crystal	space group	case	functional	remark	work function Φ [eV]	observed
(001)-oriented iron surface	#225	8.5 Å thin film	DFT (PBEsol)	doubtful	4.9	Fe (Im-3m): work function = 4.67 eV ((001) face)
WMoC	I-4m2	(100) surface, 4.3 Å film	DFT (r2SCAN)	-	4.2	-